Calculated properties

* rhombohedral Ba<sub>2</sub>PCl in R-3m: r2SCAN orientation-averaged dn/dp 33.06 10⁻³ per GPa, maximum stress-optic constant C 16.53 per TPa, maximum M<sub>2</sub> (longitudinal acoustic mode) 70.15 10⁻¹⁵ s³/kg, Brillouin figure (n⁷p²/ρv)_max 1139.5 10⁻⁹ m² s/kg
* KH3F4 in R-3c: r2SCAN formation energy from the elements -2.1 eV per atom; vs measured: formation enthalpy -1577 kJ/mol (298.15 K, National Bureau of Standards evaluated thermochemical data)
* cubic RhMgLiAs in F-43m: PBEsol formation energy from the elements -0.4 eV per atom
* hexagonal GaInCa in P6<sub>3</sub>mc: r2SCAN net spin moment 0.0 μB per atom
* hexagonal Bi<sub>5</sub>Pd<sub>4</sub>Cs in P-6m2, wavelength: 633, thickness: 10: r2SCAN+rVV10 minimum ħω_p over polarizations 1.36 eV, second-highest principal plasma energy divided by the highest 1, optical reflectivity at a wavelength of 633 nm 72 %, quasi-static Q<sub>LSPR</sub> (−ε<sub>1</sub>/ε<sub>2</sub>) at 633 nm 0.93, CIE 1976 lightness (L*) 85, color coordinate a* 3
* trigonal Ir<sub>2</sub>BaP<sub>2</sub> in P3<sub>1</sub>21: HISS HISS-predicted energy gap 0.60 eV, calculated excess of the smallest direct bandgap over the fundamental bandgap at the HISS level 0.00 eV
* trigonal Ti<sub>2</sub>Hf<sub>4</sub>C in P-3m1: r2SCAN formation energy from the elements -0.3 eV per atom
* hexagonal Ni<sub>3</sub>Li<sub>5</sub>N<sub>3</sub> in P-62m: r2SCAN+rVV10 V/N 11 Å^3/atom
* trigonal RuAs<sub>2</sub>O<sub>6</sub> in P-31m: r2SCAN, of the electrons alone, at long wavelengths refractive index 2.574, birefringence Δn 0.016
* tetragonal Ti<sub>4</sub>CaBa<sub>3</sub>O<sub>12</sub> in P4mm: r2SCAN D<sub>calc</sub> 5.47 g cm⁻³, cohesive energy 6.45 eV per atom
* monoclinic PbBO<sub>2</sub>F in P2<sub>1</sub>: r2SCAN, of the electrons alone, at long wavelengths refractive index 1.805, birefringence Δn 0.168
* antiperovskite Sr3SbN in Pm-3m, temperature: 300, bands: hse06, carriers: holes, doping: 19: phonons at Γ and the response to a field (r2SCAN+rVV10) low-frequency dielectric constant used as input to AMSET 27.4, effective polar optical phonon energy ħω_po 31 meV